formula	space group	case	theory	remark	result	measured
Sr3AsSb	Pm-3m	at 1.5 GPa	revTPSS	-	m<sub>h</sub>* (harmonic average over directions) 0.108 m_e	-
cubic Pb<sub>2</sub>TiSnO<sub>6</sub>	Fm-3m, no. 225	-	AM05	doubtful	m<sub>h</sub>* (harmonic average over directions) 0.802 m_e	-
trigonal carborundum	P3m1, no. 156	-	RPBE	-	m<sub>h</sub>* (harmonic average over directions) 0.556 m_e	SiC (6H, P63mc): hole mass 1 m_e
InGaAl2N4	P-6m2	at 4 GPa	PBE+D3(BJ)-ATM	-	m<sub>h</sub>* (harmonic average over directions) 0.602 m_e	-
monoclinic caesium tetrachloromercurate	P2<sub>1</sub>, no. 4	-	LDA	doubtful: it relaxed to a cell whose proportions differ from the given one's by over 8%	m<sub>h</sub>* (harmonic average over directions) 0.926 m_e	-
chalcopyrite magnesium silicon diphosphide	I-42d, no. 122	-	PBEsol	-	m<sub>h</sub>* (harmonic average over directions) 0.337 m_e; isotropic shear modulus μ (Hill approximation) 31.77 GPa; Young's modulus E in the Hill approximation 83.54 GPa; C<sub>11</sub> 123.2 GPa; C<sub>12</sub> 54.17 GPa	-
calcite-type lutetium orthoborate	-	under biaxial strain of -1% in the (0001) plane	PBEsol	-	m<sub>h</sub>* (harmonic average over directions) 1.255 m_e; energy relative to the unstrained structure 2.116 meV atom⁻¹; average in-plane stress (tensile positive) -2.810 GPa	-
ilmenite-type sodium metabismuthate	-	-	LDA	doubtful	m<sub>h</sub>* (harmonic average over directions) 4.396 m_e	-
alpha-quartz silicon(IV) oxide	P3<sub>2</sub>21, no. 154	at 3 GPa	GLLB-SC	doubtful	m<sub>h</sub>* (harmonic average over directions) 3.197 m_e	-
trigonal Zn<sub>4</sub>Ta<sub>2</sub>O<sub>9</sub>	P-3c1, no. 165	-	r²SCAN	-	m<sub>h</sub>* (harmonic average over directions) 1.481 m_e	-
ScYSi2O7	C2	on the lattice of ScInSi2O7	PBE	-	m<sub>h</sub>* (harmonic average over directions) 2.998 m_e	-
cubic ordered Ba<sub>0.75</sub>Sr<sub>0.25</sub>O	Pm-3m, no. 221	-	optB88-vdW	-	m<sub>h</sub>* (harmonic average over directions) 0.949 m_e	-
orthorhombic MgCdZn<sub>2</sub>O<sub>4</sub>	Amm2, no. 38	uniaxial [010] strain of -1.6%	r²SCAN	-	m<sub>h</sub>* (harmonic average over directions) 0.685 m_e	-
WS2	P63/mmc	+1.2% biaxial strain in the (0001) plane	PBE	-	m<sub>h</sub>* (harmonic average over directions) 0.581 m_e	WS2 (single-layer 2H, P63/mmc): hole mass 0.45 m_e (monolayer, doped, 85 K, ARPES)
ilmenite sodium metaantimonate	-	-	PBEsol	doubtful	m<sub>h</sub>* (harmonic average over directions) 4.427 m_e	-
Cd5HgZn2Se8	P3m1	-	PBE+D3(BJ)	-	m<sub>h</sub>* (harmonic average over directions) 0.166 m_e	-